Calculated properties

Within r2SCAN+D3(BJ), ordered AsSbSe1.5Te1.5 (space group Cm) is found to have a theoretical smallest direct gap of 0.270 eV.

When GeO2 (hexagonal, quartz type, P3121) at ambient pressure is measured, the band gap is 6.6 eV. hexagonal GeO2 (at 5 gigapascals) was studied in PBEsol0, where its theoretical smallest direct gap equals 5.726 eV.

In experiments on MgSiN2 (Pna21), the smallest direct gap is 6.35 eV (film, optical transmittance). Within HSEsol, MgSiN2 (space group R3m) is found to have a theoretical smallest direct gap of 2.639 eV.

PbZrN2 (space group P3m1) (at 1.5 GPa) was studied in DFT (LDA), where its theoretical smallest direct gap equals 0.716 eV.

As measured, unstrained In0.5Ga0.5P (alloy, F-43m) has a band gap of 1.9 eV (295 K). Within HSE06@PBE, ordered In0.5Ga0.5P (space group P3m1) ((0001)-plane biaxial strain: -0.8%) is found to have a theoretical smallest direct gap of 1.478 eV.

Within hybrid DFT (HSE06), ordered Mg0.125Zn0.875O (space group Pm) (uniaxial strain ε = -1.5% along [001]) is found to have a theoretical smallest direct gap of 2.673 eV.

Experiment gives unstrained In6Se7 (P21/m) a smallest direct gap of 0.81 eV (20 K, microthermoreflectance). In6Se7 (space group P21/m) (+2.4% biaxial strain in the (001) plane, other dimensions held) was studied in DFT (r2SCAN), where its theoretical smallest direct gap equals 0.429 eV.

Experimentally, SnZnO3 (R-3) has a band gap of 3.7 eV (powder, optical absorption). Within DFT (LDA), ilmenite-type SnZnO3 is found to have a theoretical smallest direct gap of 1.619 eV.

Within HSE03, GaB3N2As2 (space group Pmm2) is found to have a theoretical smallest direct gap of 1.716 eV.

Within GW (G₀W₀@PBE), ordered Sr0.5Ca0.5ZrO3 (space group Imm2) is found to have a theoretical smallest direct gap of 5.368 eV.

Experimentally, Ba0.5Sr0.5TiO3 (alloy, Pm-3m) has a smallest direct gap of 3.96 eV (film, optical transmittance). Within DFT-PBEsol, ordered Ba0.5Sr0.5TiO3 (space group P4/mmm) (uniaxial strain ε = +0.75% along [001]) is found to have a theoretical smallest direct gap of 1.985 eV.

ordered MgHf0.5Zr0.5O3 (space group P4/mmm) was studied in HSE06@PBE, where its theoretical smallest direct gap equals 2.168 eV.

Measurements on unstrained InP (zincblende, F-43m) find a band gap of 1.34 eV (298 K, direct). zinc-blende InP ((001)-plane biaxial strain: -2%) was studied in HSE06@PBE, where its theoretical smallest direct gap equals 1.102 eV.

Ga8As7P (space group P3m1) (-2.4% biaxial strain in the (0001) plane, other dimensions held) was studied in HSE06@PBE, where its theoretical smallest direct gap equals 1.658 eV.

Within HSE06@PBE, Ba2AlTaO6 (space group P4/mmm) (on the lattice of Sr2AlTaO6) is found to have a theoretical smallest direct gap of 3.019 eV.

Experiment gives GaP (F-43m) a smallest direct gap of 2.78 eV (298 K, at zone centre). Within SCAN, zinc-blende GaP (space group F-43m) is found to have a theoretical smallest direct gap of 2.212 eV.

tetragonal TiPbO3 was studied in B3LYP, where its theoretical smallest direct gap equals 3.806 eV.

Within GW (G₀W₀@PBE), Mg2AsI (space group R3m) is found to have a theoretical smallest direct gap of 1.676 eV.

Within HSE06@PBE, MgPbLi2P2O8 (space group P-3) is found to have a theoretical smallest direct gap of 6.466 eV.

As measured, TiLaKO4 (P4/nmm) has a band gap of 4.09 eV (powder). Within HSEsol, TiLaKO4 (space group I4mm) is found to have a theoretical smallest direct gap of 3.569 eV.

Measurements on unstrained GeSe (Pnma) find a smallest direct gap of 1.15 eV (single crystal, room-temperature absorption). Within rSCAN, rhombohedral GeSe (+2% biaxial strain parallel to (0001), zero out-of-plane strain) (remark: doubtful: it relaxed to a cell whose proportions differ from the given one's by over 8%) is found to have a theoretical smallest direct gap of 0.776 eV.

In experiments on Mo2Se3Te (alloy, P63/mmc), the optical gap is 1.42 eV (1 layer, photoluminescence peak). Within DFT (r2SCAN), Mo2Se3Te (space group P3m1) is found to have a theoretical smallest direct gap of 1.168 eV.

Within PBE0, calcite-type BaCO3 is found to have a theoretical smallest direct gap of 6.904 eV.

AlBiO3 (space group P4mm) was studied in WC, where its theoretical smallest direct gap equals 2.397 eV.

Within hybrid DFT (HSE06), TiSiC2 (space group P3m1) is found to have a theoretical smallest direct gap of 2.221 eV.

Within HSE06@PBE, LiAgSb2F12 (space group R-3m) (at 10 gigapascals) is found to have a theoretical smallest direct gap of 3.654 eV.

Within hybrid DFT (HSE06), a 2D sheet of ordered Hf0.75Ti0.25Se2 (uniaxial strain ε_yy = +1%, y in-plane and ⊥ shortest lattice vector) is found to have a theoretical smallest direct gap of 0.958 eV.

Within GW (G₀W₀@PBE), MgB2ZrO6 (space group R-3) is found to have a theoretical smallest direct gap of 6.840 eV.

Experimentally, SiC (3C, F-43m) has a smallest direct gap of 6.0 eV (298 K). 4H-SiC (space group P63mc) was studied in DFT (r2SCAN), where its theoretical smallest direct gap equals 3.776 eV.

GaNa3F6 (space group Fm-3m) was studied in hybrid DFT (HSE06), where its theoretical smallest direct gap equals 7.849 eV.

CuInC2O6 (space group R-3) (+2.25% biaxial strain in the (0001) plane) was studied in hybrid DFT (HSE06), where its theoretical smallest direct gap equals 2.096 eV.

Within hybrid DFT (HSE06), PbAs2S4 (space group Pnma) is found to have a theoretical smallest direct gap of 1.558 eV.